{"compound": "dolomite-type C2CdMgO6", "space_group": "R-3", "system": "under uniaxial strain of -4.5% in the [11-20] direction", "method": "PBEsol", "average electron effective mass [m_0]": 0.90}
{"compound": "tetragonal Co2GeNb2Si", "space_group": "P-4m2", "system": "under uniaxial strain of -1.2% in the [001] direction", "method": "MS-PBEl", "average electron effective mass [m_0]": 0.23}
{"compound": "SrBiFeNbO6", "space_group": "R3", "method": "TASK", "average electron effective mass [m_0]": 1.63}
{"compound": "3R-molybdenum diselenide", "system": "uniaxial strain ∥ [0001]: +2%, transverse dimensions constant", "method": "r²SCAN+D3(BJ)", "average electron effective mass [m_0]": 0.63, "experiment": "MoSe2 (1H monolayer, P63/mmc): electron mass 0.8 m_e (monolayer, temperature dependence of Shubnikov-de Haas oscillation amplitude)"}
{"compound": "monoclinic FeNb2S6", "space_group": "Cm", "system": "under uniaxial strain of +1.6% in the [010] direction", "method": "LDA", "average electron effective mass [m_0]": 0.49}
{"compound": "CsPF4", "space_group": "C2", "method": "SCAN+rVV10", "average electron effective mass [m_0]": 1.31}
{"compound": "monoclinic Cd3S4Se2Zn3", "space_group": "C2/m", "method": "r2SCAN", "average electron effective mass [m_0]": 0.71}
{"compound": "orthorhombic chlorogermane", "space_group": "Cmc21", "system": "under biaxial strain of -2% in the (001) plane", "method": "r²SCAN+D3(BJ)", "average electron effective mass [m_0]": 0.55}
{"compound": "monoclinic H6Si2Zn", "space_group": "P21/c", "method": "HSE06+D3", "average electron effective mass [m_0]": 0.53}
{"compound": "rhombohedral AuO2Rh", "space_group": "R-3m", "method": "TASK", "average electron effective mass [m_0]": 0.54}
{"compound": "orthorhombic Ca2Cl3Cs2FH2", "space_group": "Cmme", "method": "r²SCAN+SOC", "average electron effective mass [m_0]": 0.60}
{"compound": "orthorhombic C3H5As3O8", "space_group": "Cmc21", "method": "mTASK", "remark": "doubtful", "average electron effective mass [m_0]": 1.07}
{"compound": "cubic H6Mg2Ru", "space_group": "Fm-3m", "system": "3 GPa", "method": "r2SCAN", "average electron effective mass [m_0]": 0.72}
{"compound": "C26H16O2", "space_group": "P21/c", "system": "+3% biaxial strain in the (010) plane", "method": "HSE06+D3(BJ)", "average electron effective mass [m_0]": 1.92}
{"compound": "orthorhombic AgAuMg2S4", "space_group": "Cmmm", "method": "MS1", "average electron effective mass [m_0]": 0.41}
{"compound": "rhombohedral AgF6Na2Tl", "space_group": "R3", "system": "(11-20)-plane biaxial strain: -3%, cell clamped out of plane", "method": "LDA", "average electron effective mass [m_0]": 0.56}
{"compound": "wurtzite-stannite copper zinc germanium sulfide", "system": "under uniaxial strain of -1.6% in the [010] direction", "method": "r2SCAN", "average electron effective mass [m_0]": 0.19}
{"compound": "monoclinic Ca2O8SnTi2", "space_group": "C2/m", "system": "under uniaxial strain of -3% in the [001] direction", "method": "r²SCAN+D3(BJ)-ATM", "remark": "doubtful", "average electron effective mass [m_0]": 2.42}
{"compound": "La2ScAlO6", "space_group": "C2/m", "method": "r²SCAN+rVV10", "average electron effective mass [m_0]": 0.88}
{"compound": "hexagonal barium platinate", "space_group": "P63/mmc", "method": "TPSS", "average electron effective mass [m_0]": 0.98}
{"compound": "triclinic C6H4S4", "space_group": "P-1", "method": "r²SCAN+rVV10", "remark": "doubtful", "average electron effective mass [m_0]": 2.70}
{"compound": "Al7P6Sb", "space_group": "Cm", "system": "at 2 GPa", "method": "PBEsol", "remark": "doubtful", "average electron effective mass [m_0]": 0.31}
{"compound": "Mg2SnBeSe4", "space_group": "C2/m", "method": "MS1", "average electron effective mass [m_0]": 0.37}
{"compound": "Te2SeSO8", "space_group": "Cm", "system": "+1% uniaxial strain along [010]", "method": "r2SCAN", "average electron effective mass [m_0]": 0.54}